Crystal & Symmetry & System & Functional & Remark & Result & measured \\
\hline
ordered CdS0.8Se0.2 & No. 160 & neutral S self-interstitial, 30-atom cell & r2SCAN+D4 & - & calculated largest energy gap near the Fermi level 0.939 eV; calculated energy gap between occupied and unoccupied states 0.939 eV & - \\
ordered Ga0.2Al0.8P & No. 8 & - & GGA-PBE & - & calculated largest energy gap near the Fermi level 1.542 eV; calculated energy gap between occupied and unoccupied states 1.542 eV & - \\
HfSSe & - & neutral antisite S on the Se sublattice in a sheet, 36-atom cell & GGA-PBEsol & - & calculated largest energy gap near the Fermi level 0.547 eV; calculated energy gap between occupied and unoccupied states 0.547 eV & - \\
ordered Mg0.5Cd0.25Zn0.25O & No. 6 & Fe on the Zn site, under -1% of biaxial strain in the (001) plane (on the ordered crystal's own axes), 1 in 4 & GGA-PBEsol & doubtful: the moment doesn't fit the electron count, so bands are partly filled on this k-mesh & calculated largest energy gap near the Fermi level 0.776 eV; calculated energy gap between occupied and unoccupied states 0.000 eV & - \\
Pb2CuTeO6 & No. 87 & N on the O site (1-fold site), 1 in 30 & r²SCAN & - & calculated largest energy gap near the Fermi level 0.787 eV; calculated energy gap between occupied and unoccupied states 0.000 eV & - \\
ordered W0.5Mo0.5Te2 & No. 187 & - & revTPSS & - & calculated largest energy gap near the Fermi level 0.757 eV; calculated energy gap between occupied and unoccupied states 0.757 eV & - \\
ordered Mg0.5Zn0.5Cl2 & No. 115 & Al on the Mg site, 1 in 4 & rev-vdW-DF2 & - & calculated largest energy gap near the Fermi level 3.511 eV; calculated energy gap between occupied and unoccupied states 0.000 eV & - \\
Ba2LaTaO6 & No. 148 & N on the O site, 8.33% N & HSE06@PBE & - & calculated largest energy gap near the Fermi level 1.954 eV; calculated energy gap between occupied and unoccupied states 1.757 eV; net spin magnetic moment per cell 1 μ_B; maximum local spin moment 0.263 μ_B & - \\
SnO2 & No. 122 & neutral Sn monovacancy, 24-atom cell & HSE06@PBE & - & calculated largest energy gap near the Fermi level 2.482 eV; calculated energy gap between occupied and unoccupied states 2.482 eV; net spin magnetic moment per cell 4 μ_B; maximum local spin moment 0.603 μ_B & SnO2 (phase not stated): band gap 3.5 eV (approximate value, undoped n-type) \\
ordered Si2.5Ge0.5N4 & No. 9 & Ce on the Si site (site 2 of 5), 1 in 10 & r²SCAN & - & calculated largest energy gap near the Fermi level 1.867 eV; calculated energy gap between occupied and unoccupied states 1.867 eV & - \\
Sr6GaN5 & No. 193 & - & HSE & doubtful & calculated largest energy gap near the Fermi level 1.194 eV & - \\
Ge2SbAsTe5 & No. 156 & - & HSE & doubtful: the step to a band edge, which was taken from another method's bands, may not hold here & calculated largest energy gap near the Fermi level 0.350 eV; calculated energy gap between occupied and unoccupied states 0.350 eV & - \\
Mg2Zr3O8 & No. 186 & neutral Zr monovacancy, 26-atom cell & HSE06@PBE & - & calculated largest energy gap near the Fermi level 2.641 eV; calculated energy gap between occupied and unoccupied states 1.333 eV; net spin magnetic moment per cell 4 μ_B; maximum local spin moment 0.473 μ_B & - \\
ordered Ge0.5Sn0.5O2 & No. 31 & - & GGA-PBE & - & calculated largest energy gap near the Fermi level 1.046 eV; calculated energy gap between occupied and unoccupied states 1.046 eV & - \\
Ti4PdPt3Ge4 & P-43m & neutral Pd-on-Ge antisite, 24-atom cell & r²SCAN & - & calculated largest energy gap near the Fermi level 0.366 eV; calculated energy gap between occupied and unoccupied states 0.000 eV & - \\
ordered InTe0.5Se0.5 & - & As on the Te site in a sheet, 1 in 9 & GGA-PBEsol & - & calculated largest energy gap near the Fermi level 1.093 eV; calculated energy gap between occupied and unoccupied states 0.000 eV & - \\
AgCd2CCl & P4mm & P substituting for C, 1 in 8 & optB86b-vdW & - & calculated largest energy gap near the Fermi level 0.648 eV; calculated energy gap between occupied and unoccupied states 0.000 eV & - \\
In6PAs5 & No. 1 & neutral antisite P on the As sublattice (site 1 of 5), 24-atom cell & mBJ & - & calculated largest energy gap near the Fermi level 0.749 eV; calculated energy gap between occupied and unoccupied states 0.749 eV & - \\
CaCl2-type SiO2 & No. 58 & under +0.8% of biaxial strain in the (100) plane & HSE06@PBE & - & calculated largest energy gap near the Fermi level 7.330 eV; calculated energy gap between occupied and unoccupied states 7.330 eV & unstrained SiO2 (phase not stated): band gap 9.0 eV (300 K) \\
MgZn2O3 & No. 25 & - & GGA-PBE & - & calculated largest energy gap near the Fermi level 1.314 eV; calculated energy gap between occupied and unoccupied states 1.314 eV & MgZn2O3 (alloy, P63mc): band gap 3.99 eV (film, optical transmission) \\
Ba3SSe2 & No. 187 & neutral Se self-interstitial, 36-atom cell & r²SCAN & - & calculated largest energy gap near the Fermi level 1.875 eV; calculated energy gap between occupied and unoccupied states 1.875 eV & - \\
ordered Ge2.5Si0.5N4 & No. 6 & Al on the Ge site (site 3 of 5), 10% Al & GGA-PBEsol & - & calculated largest energy gap near the Fermi level 2.607 eV; calculated energy gap between occupied and unoccupied states 0.000 eV & - \\
ordered AlP0.5As0.5 & No. 160 & - & HSE06@PBE & - & calculated largest energy gap near the Fermi level 2.046 eV; calculated energy gap between occupied and unoccupied states 2.046 eV & - \\
Ga3Te2Se & No. 8 & - & PBE+D3(BJ) & - & calculated largest energy gap near the Fermi level 0.684 eV; calculated energy gap between occupied and unoccupied states 0.684 eV & Ga3Te2Se (alloy, C2/m): band gap 1.78 eV (nanostructure, room-temperature photoluminescence) \\